| crystal | symmetry | method | result | expt. |
|---|---|---|---|---|
| BaUTaO₆ | P3̄1c | r2SCAN+U shifted to the HSE06 gap | refractive index perpendicular to the c axis at 589 nm 2.03; n_c(589 nm) 1.86 | - |
| K₂CoBr₆ | R3̄m | r2SCAN+U+rVV10 | magnetic polarization J 0.047 T; P(E_F) 60 % | - |
| Zr₂MnFe | P4/mmm | r²SCAN | asymmetry parameter of the electric field gradient at Fe 0.00 | - |
| Pb₂CdPuO₆ | C2/m | r2SCAN+U | volume 15.6 Å3/atom | - |
| V2Se3S | P-6m2 | r2SCAN+rVV10 | volume 19.8 Å3/atom | - |
| La₅YAg₆ | Cmmm | r²SCAN | color coordinate L* 75; a* -4; CIE b* 3; chroma in the CIE L*a*b* colour space 5 | - |
| CuHf₂F₁₁ | C2/c | r²SCAN | cohesion energy calculated with SO coupling 5.14 eV/atom | - |
| NaAcPo₂ | R3̄m | r2SCAN+rVV10 | average electron effective mass 0.44 m_0 | - |
| CsK₂Cu₃As₂ | R3̄m | r2SCAN+rVV10 | ΔH_f -0.40 eV/atom | - |
| Ca2Au4InGe3 | P-4m2 | r²SCAN | 11 component of the elastic stiffness tensor in Voigt notation 108 GPa; 12 component of the elastic stiffness tensor in Voigt notation 51.0 GPa; 13 component of the elastic stiffness tensor in Voigt notation 74.7 GPa; 33 component of the elastic stiffness tensor in Voigt notation 130 GPa; 44 component of the elastic stiffness tensor in Voigt notation 22.6 GPa; 66 component of the elastic stiffness tensor in Voigt notation 20.0 GPa | - |
| PuIrSn | P6̄2m | r²SCAN | ρλ along the worst axis 105 ×10⁻¹⁶ Ω m² | - |
| Sr₈Cr₃N₈ | C2/m | r²SCAN | average electron effective mass 9.50 m_0 | - |
| Tl2GaAlS4 | I-4 | r2SCAN+rVV10 | m_h (∥ ab) 0.63 m_0; m_h* (∥ c) 0.61 m_0 | - |
| C₁₀H₈Cl₂N₂S₂Sn | C2/c | r2SCAN+rVV10 | Cl 3p PDOS per atom integrated over occupied states 5.5; occupied Cl 3p band center relative to the valence band maximum -2.22 eV | - |
| Y2MgSe3 | I4/mmm | r²SCAN | Im ε_inter at ħω = 3 eV 2.8; Im ε_inter at ħω = 5 eV 5.1 | - |
| Ba₂Ag₂In | P4/mbm | r²SCAN | volume 32.7 Å3/atom | - |
| MgTi₅ | Cm | r²SCAN | first-neighbor distance r(Ti–Ti) 2.78 Å; first-neighbor distance r(Mg–Mg) 2.86 Å | - |
| Sr₁₆V₁₂O₃₉ | P1 | r2SCAN+U | nearest-neighbour V–O distance 1.78 Å; nearest-neighbour Sr–O distance 2.44 Å | - |
| Tl₂SrTa₂O₇ | I4/mmm | r²SCAN | theoretical smallest direct gap including spin–orbit coupling (SOC) 2.71 eV | - |
| Cs₄CaPb₃F₁₂ | Im3̄m | r²SCAN | Cs 5p PDOS per atom integrated over occupied states 5.9; occupied Cs 5p band center relative to the valence band maximum -7.61 eV; Pb 6s PDOS per atom integrated over occupied states 1.9; occupied Pb 6s band center relative to the valence band maximum -5.36 eV; Pb 6p PDOS per atom integrated over occupied states 0.7; occupied Pb 6p band center relative to the valence band maximum -4.53 eV | - |
| Rb₃TbDy₂O₆ | C2/m | r2SCAN shifted to the HSE06 gap | n(589 nm, E ⊥ ab) 1.82; refractive index n_b at 589 nm 1.88; index of refraction for a-polarized light (589 nm) 1.88 | - |
| Cu₅V₂O₁₀ | P2₁/c | r2SCAN+U | volume 11.6 Å3/atom | volume = 11.50 Å³/atom (diffraction) |
| ordered CdGe₀.₅Si₀.₅As₂ | I4̄ | r2SCAN+rVV10 | 16 component of the elastic stiffness tensor in Voigt notation 0.4 GPa | - |
| C₈H₁₀O₄ | P1̄ | r2SCAN+rVV10 | average electron effective mass 1.60 m_0 | - |
| RbIrCdH6 | P312 | r²SCAN | average electron effective mass 1.10 m_0 | - |
| U₃B₂C₄ | Immm | r²SCAN | ΔH_f -0.44 eV/atom | - |
| Ca₃Ru | Cmcm | r2SCAN+rVV10 | Im ε_inter at ħω = 0.5 eV 36; Im ε_inter at ħω = 0.75 eV 32; Im ε_inter at ħω = 1 eV 23; Im ε_inter at ħω = 1.25 eV 24; Im ε_inter at ħω = 1.5 eV 23; Im ε_inter at ħω = 2 eV 15 | - |
| Rb₃NpPu₂Se₆ | C2/m | r2SCAN+rVV10 | average Bader charge of Rb 0.79 e; average Bader charge of Np 1.81 e; average Bader charge of Pu 1.74 e; average Bader charge of Se -1.27 e | - |
| Ba₂ZnMoN₄ | Pmmn | HSE06 | theoretical E_g 2.10 eV | - |
| Pd8Bi2Sb | Immm | r²SCAN | average Bader volume of Pd 17.0 Å3; average Bader volume of Bi 21.6 Å3; average Bader volume of Sb 17.2 Å3 | - |
| CaCdFeF₆ | P4₂nm | r2SCAN+U shifted to the HSE06 gap | direct absorption onset at α = 1 μm⁻¹ 5.64 eV; theoretical absorption edge offset above E_g 2.97 eV; direct absorption onset at α = 10 μm⁻¹ 7.26 eV; direct absorption coefficient at 589 nm 0.00 per μm; limiting efficiency of a 0.5-micrometre-thick solar cell based on the direct absorption spectrum 0.4 % | - |
| Pd₃Au₂Sn₂ | C2/m | r²SCAN | D(E_F) 0.35 per eV per atom | - |